DFT results

According to mBEEF, Sc2Zr2Se3S3 in Pm has a formation energy per atom of -1.74 eV/atom. According to GGA-PBEsol, a Sb dopant on an As site (Sb(As)) in orthorhombic Zr2ScAs in Cmcm, #63 (1 out of 6) has a substitution energy of 1.12 eV. According to r²SCAN, a (110)-oriented slab of Au2Zr (thickness ~10 Å, Ag replacing the outermost Au atoms) has a density of electronic states g(E) within roughly 0.2 eV on either side of the Fermi level of 0.634 states/eV per atom. According to OFR2, the (100) surface of Ca2MgNi2 in Immm (6.2 Å film) has an electron work function of 3.27 eV. At the TPSSh level, a Fe dopant on a Si site (Fe(Si)) in orthorhombic Cu2SiS3 in Cmc21, #36 (1 out of 6) shows a calculated largest energy gap near the Fermi level of 0.641 eV, a total magnetization of the cell of 4 μ_B and a maximum spin magnetic moment on a single atom of 3.418 μ_B. Experiment gives undoped Cu2SiS3 (Cc) a band gap of 2.56 eV (powder). According to HSE, a tetragonal FeLaBaO4(100) slab in I4mm, #107 (d_slab = 5.6 Å) (remark: doubtful: it includes the strain energy of another functional's geometry) has a surface energy of 0.89 J/m^2. At the HSE level, the (100) surface of Cs2PbF2Cl2 in I4/mmm (12.2 Å film) shows a conduction band minimum below the vacuum level of 1.08 eV. At the r2SCAN+rVV10 level, the (110) surface of Ta2Nb2Ru in I4/mmm (9.0 Å film) shows a density of electronic states g(E) within roughly 0.2 eV on either side of the Fermi level of 0.933 states/eV per atom. According to r²SCAN, a tetragonal Ni3PdPtFe5(110) slab in P4mm, #99 (d_slab = 3.7 Å) (remark: doubtful: it includes the strain energy of another functional's geometry) has a surface energy of 2.22 J/m^2. According to HSE12+SOC, a monoclinic BiHfSr2O6(010) slab in P21/c, #14 (d_slab = 11.9 Å) has a calculated bandgap energy of 2.89 eV. According to r²SCAN, hexagonal AlPt5 in P-62m, #189 has an a-axis length of 4.801 Å, a c of 4.521 Å, a density of 18.45 g/cm³, an average nearest-neighbor distance ⟨dNN⟩ of 2.769 Å and a shortest interatomic contact of 2.769 Å. According to PET-OMAD-S (machine-learned potential), a Ga dopant on an In site (Ga(In)) (site 3 of 3) in orthorhombic SnIn8Ca2 in Cmmm, #65 (1 out of 24) has a substitution energy of 0.11 eV. At the HSE level, a tetragonal YLa2Mg5(110) slab in I4/mmm, #139 (d_slab = 7.7 Å) shows a density of electronic states g(E) within roughly 0.2 eV on either side of the Fermi level of 0.921 states/eV per atom. At the r²SCAN level, a Sr dopant on a La site (Sr(La)) in hexagonal InNi2La in P63/mmc, #194 (1 out of 8) shows a density of electronic states g(E) within roughly 0.4 eV on either side of the Fermi level of 0.680 states/eV per atom. According to SevenNet-l3i5 (machine-learned potential), Ba4Sr2AlGaO2 in I4/mmm has a formation energy per atom of -1.15 eV/atom. According to HSE06+D3(BJ), a sheet of Mo3S2Se4 in Cm (2 layers) has an electron effective mass m* of 0.44 m₀. According to GGA-PBEsol, tetragonal InAlSc4Si4 in P4/m, #83 has a formation energy per atom of -0.72 eV/atom. At the mBJ level, orthorhombic ZnMgGeO4 in Imma, #74 shows an electron effective mass m* of 0.37 m₀. At the r²SCAN level, a tetragonal Zr4ScN5(110) slab in I4/m, #87 (d_slab = 10.1 Å) shows a surface energy of 2.39 J/m^2. At the HSE level, a rhombohedral AlRbSbH(11-20) slab in R3m, #160 (d_slab = 4.4 Å) shows a calculated min. direct gap of 2.330 eV. At the r²SCAN level, a rhombohedral ZnIrSr2(11-20) slab in R3m, #160 (d_slab = 19.5 Å) shows a surface energy of 0.74 J/m^2. According to DFT-LDA, tetragonal Sn8IrCa2 in P4/mmm, #123 has a density of electronic states g(E) within roughly 0.4 eV on either side of the Fermi level of 0.389 states/eV per atom. According to r2SCAN+D3(BJ), the neutral O interstitial (O(i)) in trigonal Bi2Ti6N in P-3m1, #164 (27-atom cell, μi = μi(pure element)) has a ΔEf of -4.22 eV. At the r²SCAN level, a tetragonal Fr2PoCl4Br2(100) slab in I4/mmm, #139 (d_slab = 7.7 Å) shows a conduction band minimum below the vacuum level of 3.56 eV. According to DFT-LDA, a neutral La vacancy (next to 2 As, 1 Ge and 3 Te) in La6Ge2AsTe3 in P-1 (36-atom cell) (remark: doubtful: the average over energy may be far from the value at the Fermi level itself, and can even change the other way) has a density of electronic states g(E) within roughly 0.4 eV on either side of the Fermi level of 0.347 states/eV per atom. According to optB88-vdW, monoclinic Ag2Y2SeSTe2 in Cm, #8 (remark: doubtful: it includes the strain energy of another functional's geometry) has an energy of mixing ΔE_mix (reference states: YAgSeTe and YAgSTe, both in space group R-3m) of 9.214 meV atom⁻¹. According to HSE, the (010) surface of VS in Pnma (9.5 Å film) has a calculated bandgap energy of 0.00 eV. According to DFT-LDA, a neutral vacant Se site (Va(Se)) (3-fold site) in a sheet of Bi2SSe2 (supercell of 35 atoms) (remark: doubtful) has a conduction band minimum below the vacuum level of 5.37 eV. At the WC level, a hexagonal IrBa(11-20) slab in P63/mmc, #194 (d_slab = 7.9 Å) shows a calculated bandgap energy of 0.00 eV. According to GGA-PBEsol, the (110) surface of Zr5VRu4 in P4/mmm (4.6 Å film) (remark: not the ground state; doubtful) has an average nearest-neighbor distance ⟨dNN⟩ of 2.607 Å, a slab thickness between the outermost nuclei of 2.365 Å and a shortest interatomic contact of 2.588 Å. According to GGA-PBEsol, a vanadium dopant on a Co site in cubic Laves phase Co2Nb (1 out of 16) (remark: doubtful: the average over energy may be far from the value at the Fermi level itself, and can even change the other way) has a density of electronic states g(E) within roughly 0.4 eV on either side of the Fermi level of 1.437 states/eV per atom. According to GGA-PBEsol, a Sc dopant on an In site (Sc(In)) (site 2 of 3) in monoclinic GaInN2 in Pm, #6 (1 out of 6) has a substitution energy of -3.32 eV.